DFT results

## PbGe11 [C222]
r2SCAN meta-GGA results
calculated density: 5.763 g/cm^3
average distance from each atom to its closest neighbor: 2.484 Å
length of lattice vector a: 5.782 Å
lattice constant b: 17.34 Å
c lattice constant: 5.782 Å
average distance from the Pb site to its 4 nearest neighbors: 2.653 Å

## YZn2Tl [Cmcm]
r2SCAN meta-GGA results
calculated density: 8.562 g/cm^3
average distance from each atom to its closest neighbor: 2.701 Å
length of lattice vector a: 4.561 Å
lattice constant b: 10.75 Å
c lattice constant: 6.709 Å
average distance from the Tl site to its 11 nearest neighbors: 3.065 Å

## PdCd2 [C2/m]
r2SCAN meta-GGA results
calculated density: 10.10 g/cm^3
average distance from each atom to its closest neighbor: 2.858 Å
length of lattice vector a: 9.072 Å
lattice constant b: 4.288 Å
c lattice constant: 5.795 Å
lattice angle β of the conventional cell: 105.0 degrees

## Mn5B2Sn [I4/mcm]
DFT (PBEsol) results
calculated density: 7.710 g/cm^3
average distance from each atom to its closest neighbor: 2.141 Å
length of lattice vector a: 5.623 Å
c lattice constant: 11.31 Å
average distance from the Sn site to its 10 nearest neighbors: 2.626 Å

## Sc5Pt4Sn [P4/mmm]
r2SCAN meta-GGA results
calculated density: 9.888 g/cm^3
average distance from each atom to its closest neighbor: 2.876 Å
length of lattice vector a: 3.270 Å
c lattice constant: 17.66 Å
average distance from the Sn site to its 8 nearest neighbors: 3.193 Å

## Cu4AgAl5 [P4/mmm], -1.2% uniaxial strain along [110]
r2SCAN meta-GGA results
calculated density: 6.021 g/cm^3
average distance from each atom to its closest neighbor: 2.597 Å

## YIn3AlN5 [Imm2]
HSE06 hybrid DFT results
calculated density: 5.950 g/cm^3
average distance from each atom to its closest neighbor: 2.103 Å
length of lattice vector a: 3.487 Å
lattice constant b: 3.487 Å
c lattice constant: 24.35 Å
average distance from the Y site to its 4 nearest neighbors: 2.225 Å

## CaYLi2Sn2 [P-3m1]
r2SCAN meta-GGA results
calculated density: 4.315 g/cm^3
average distance from each atom to its closest neighbor: 2.943 Å
length of lattice vector a: 4.769 Å
c lattice constant: 7.432 Å
average distance from the Li site to its 3 nearest neighbors: 2.753 Å

## CoGeO3 [R32], spins alternating (10-10) planes
r2SCAN meta-GGA results
calculated density: 6.124 g/cm^3
average distance from each atom to its closest neighbor: 1.924 Å

## Cu5Ag5Sn2 [Pmmm]
r2SCAN meta-GGA results
calculated density: 9.620 g/cm^3
average distance from each atom to its closest neighbor: 2.698 Å
length of lattice vector a: 4.101 Å
lattice constant b: 4.135 Å
c lattice constant: 11.14 Å
average distance from the Cu site to its 12 nearest neighbors: 2.747 Å

## Ni5GaSi [P4/mmm]
r2SCAN meta-GGA results
calculated density: 8.050 g/cm^3
average distance from each atom to its closest neighbor: 2.328 Å
length of lattice vector a: 3.631 Å
c lattice constant: 6.123 Å
average distance from the Ga site to its 12 nearest neighbors: 2.520 Å

## U2Fe2Sn [P4/mbm]
DFT (PBEsol) results
calculated density: 13.76 g/cm^3
average distance from each atom to its closest neighbor: 2.656 Å
length of lattice vector a: 7.173 Å
c lattice constant: 3.314 Å
average distance from the Fe site to its 9 nearest neighbors: 2.718 Å
measured: a = 7.296, c = 3.446 Å (diffraction)

## B2Al2NP3 [P3m1]
r2SCAN meta-GGA results
calculated density: 2.812 g/cm^3
average distance from each atom to its closest neighbor: 1.948 Å
length of lattice vector a: 3.314 Å
c lattice constant: 11.33 Å

## PbMnMgF6 [P312]
DFT (PBEsol) results
calculated density: 5.068 g/cm^3
average distance from each atom to its closest neighbor: 2.060 Å
length of lattice vector a: 5.422 Å
c lattice constant: 5.154 Å
average distance from the Mg site to its 6 nearest neighbors: 1.996 Å

## V3In [P63/mmc]
r2SCAN meta-GGA results
calculated density: 7.191 g/cm^3
average distance from each atom to its closest neighbor: 2.613 Å
length of lattice vector a: 5.669 Å
c lattice constant: 4.441 Å
average distance from the In site to its 12 nearest neighbors: 2.852 Å

## MoAl [Pmma]
r2SCAN meta-GGA results
calculated density: 6.736 g/cm^3
average distance from each atom to its closest neighbor: 2.702 Å
length of lattice vector a: 4.534 Å
lattice constant b: 2.717 Å
c lattice constant: 4.920 Å
average distance from the Al site to its 12 nearest neighbors: 2.782 Å

## MnRhCu6 [Fmmm]
DFT (PBEsol) results
calculated density: 9.357 g/cm^3
average distance from each atom to its closest neighbor: 2.530 Å
length of lattice vector a: 5.105 Å
lattice constant b: 7.208 Å
c lattice constant: 10.40 Å
average distance from the Cu site to its 12 nearest neighbors: 2.562 Å

## MnAu2Sn [Fm-3m]
r2SCAN meta-GGA results
calculated density: 12.62 g/cm^3
average distance from each atom to its closest neighbor: 2.895 Å
length of lattice vector a: 6.685 Å
average distance from the Au site to its 8 nearest neighbors: 2.895 Å

## Cs2RbSbF6 [I4/m]
DFT (PBEsol) results
calculated density: 4.393 g/cm^3
average distance from each atom to its closest neighbor: 2.419 Å
length of lattice vector a: 6.726 Å
c lattice constant: 9.809 Å
average distance from the Sb site to its 6 nearest neighbors: 2.206 Å

## ordered Rb1.5Na0.5AuP [Pm]
HSE06 hybrid DFT results
calculated density: 5.066 g/cm^3
average distance from each atom to its closest neighbor: 2.852 Å
length of lattice vector a: 6.211 Å
lattice constant b: 6.245 Å
c lattice constant: 6.425 Å
lattice angle β of the conventional cell: 104.7 degrees

## K4Cd4As2BiSb [I4mm]
r2SCAN meta-GGA results
calculated density: 4.967 g/cm^3
average distance from each atom to its closest neighbor: 3.091 Å
length of lattice vector a: 6.667 Å
c lattice constant: 16.34 Å
average distance from the Cd site to its 4 nearest neighbors: 2.912 Å

## Ti2NbRuN4 [P-6m2]
r2SCAN meta-GGA results
calculated density: 7.092 g/cm^3
average distance from each atom to its closest neighbor: 2.124 Å
length of lattice vector a: 2.924 Å
c lattice constant: 10.93 Å
average distance from the Nb site to its 6 nearest neighbors: 2.200 Å

## Al3Cu3SeS5 [P31m]
HSE06 hybrid DFT results
calculated density: 4.150 g/cm^3
average distance from each atom to its closest neighbor: 2.315 Å
length of lattice vector a: 6.127 Å
c lattice constant: 6.288 Å
average distance from the Al site to its 6 nearest neighbors: 2.450 Å

## SnP [P-3m1]
rev-vdW-DF2 results
calculated density: 4.917 g/cm^3
average distance from each atom to its closest neighbor: 2.579 Å
length of lattice vector a: 4.004 Å
c lattice constant: 7.280 Å
average distance from the Sn site to its 4 nearest neighbors: 2.654 Å
measured: a = 4.392, c = 6.04 Å (hexagonal); SnP (hexagonal): density = 4.98 g/cm³ (298 K)